Simulation summary

compound & symmetry & system & theory & remark & result & expt. \\
\hline
C15b ZrNi₅ & - & -2.4% biaxial strain parallel to (111) & DFT (PBE) & - & unit-cell edge length a 6.642 Å; density ρ 8.732 g/cc; mean nearest-neighbour distance 2.448 Å; shortest Ni–neighbor distance in the first coordination shell 2.299 Å; distance from Ni to its farthest first-shell neighbor 2.946 Å; out-of-plane strain normal to (111) 1.967 % & unstrained ZrNi5 (C15b, F-43m): a = 6.702 Å \\
In₅P₂Sb₃ & R3m & (112̄0)-plane biaxial strain: -2.25%, cell clamped out of plane & DFT (PBEsol) & - & mean nearest-neighbour distance 2.630 Å; shortest In–neighbor distance in the first coordination shell 2.507 Å; distance from In to its farthest first-shell neighbor 2.779 Å & - \\
tausonite (strontium titanate) & - & - & DFT (LDA) & - & calculated band gap 1.81 eV & band gap = 3.2 eV (cubic perovskite) \\
TiWN & P3m1 & - & PET-OMat-S (machine-learned potential) & - & formation energy per atom -0.81 eV/atom & - \\
bismuth scandate (BiScO₃) & R3c & -1.5% biaxial strain parallel to (0001) & mBJ & doubtful & hole effective mass mh* harmonically averaged over directions 2.063 mₑ & - \\
Sn₂AsI & R3̄m & 6 GPa & DFT (LDA) & - & unit-cell edge length a 4.075 Å; lattice parameter c 21.61 Å; density ρ 7.044 g/cc; mean nearest-neighbour distance 2.875 Å; shortest Sn–neighbor distance in the first coordination shell 2.775 Å; distance from Sn to its farthest first-shell neighbor 2.775 Å & - \\
HfSi₂C₂Sn & P3m1 & - & rSCAN & - & DOS near EF (about ±0.2 eV) 0.343 states/eV per atom & - \\
lanthanum niobate (LaNbO₄) & P4̄m2 & - & DFT (PBE) & doubtful & hole effective mass mh* harmonically averaged over directions 6.157 mₑ & - \\
Mn₂OTe & P3m1 & - & DFT (r2SCAN) & - & DOS near EF (about ±0.2 eV) 0.456 states/eV per atom; Fermi velocity averaged over the Fermi surface 3.493 10⁵ m/s; spin polarisation in the vicinity of the Fermi level -35.18 %; largest local spin magnetic moment μ_spin 4.354 Bohr magnetons & - \\
VAuZn₂ & P4/mmm & - & PET-OMat-S (machine-learned potential) & - & bulk modulus K 125 GPa & - \\
carbon dioxide (CO₂) & Fd3̄m & - & PET-MAD-S 1.6 (machine-learned potential) & - & cell volume per atom 10.5 Å^3/atom & CO2 (Pa-3): volume = 14.82 Å³/atom (150 K, diffraction) \\
Ti₃Co₃GeSi₂ & P6̄ & +2.4% [11̄00] uniaxial strain & PET-OMat-S (machine-learned potential) & - & E(ε) − E(0) 4.378 meV per atom; σ_uniaxial (tensile > 0) 4.568 GPa & - \\
ZrSnSe₂Te₂ & - & two-dimensional crystal, +4.8% uniaxial strain along the shortest lattice vector, other dimensions fixed & DFT (PBE) & - & vacuum work function 5.44 eV & - \\
Mg₅S₃Se₂ & I4̄m2 & - & PET-OMAD-S (machine-learned potential) & - & cell volume per atom 23.9 Å^3/atom & - \\
CuIn₂ & Amm2 & 1 GPa & PET-OMAD-S (machine-learned potential) & - & cell volume per atom 21.0 Å^3/atom & - \\
HfSeTe & - & two-dimensional crystal & PET-OMat-S (machine-learned potential) & without LO-TO splitting & highest Γ-point phonon frequency 202 cm⁻¹ & - \\
zirconium silicon sulfide (ZrSiS) & P4/nmm & -0.8% biaxial strain parallel to (110) & DFT (PBEsol) & without LO-TO splitting & highest Γ-point phonon frequency 388 cm⁻¹ & unstrained ZrSiS (tetragonal PbFCl-type, P4/nmm): highest zone-centre phonon = 347 cm⁻¹ (single crystal, 300 K, Raman spectroscopy) \\
PbY2Ta2O9 & I4/mmm & at 4 GPa & vdW-DF-cx & - & hole effective mass mh* harmonically averaged over directions 0.894 mₑ & - \\
copper gallium oxide (CuGaO₂) & Cmc2₁ & -0.75% biaxial strain parallel to (001) & rev-vdW-DF2 & - & DOS near EF (about ±0.2 eV) 0.390 states/eV per atom; E(ε) − E(0) 0.646 meV per atom; mean biaxial stress (tension positive) -0.973 GPa & - \\
Fe₃Pt₄Ni₅ & Pmmm & +2.4% [001] uniaxial strain, lateral dimensions fixed & DFT (r2SCAN) & - & net magnetization 1.29 μB per atom & - \\
VBGe₂ & R3m & - & PET-OMat-S (machine-learned potential) & - & cell volume per atom 14.2 Å^3/atom & - \\
Ga₅AlN₆ & R3 & -0.8% biaxial strain parallel to (0001) & DFT (r2SCAN) & - & me* 0.21 mₑ & - \\
InCu & Pm3̄m & - & DFT (PBEsol) & - & density ρ 8.832 g/cc; mean nearest-neighbour distance 2.793 Å; unit-cell edge length a 3.225 Å; average distance from the Cu site to its 8 nearest neighbors 2.793 Å & - \\
Na3OI & Pm-3m & -2.4% biaxial strain in the (001) plane & SevenNet-0 (machine-learned potential) & - & cell volume per atom 20.5 Å^3/atom & - \\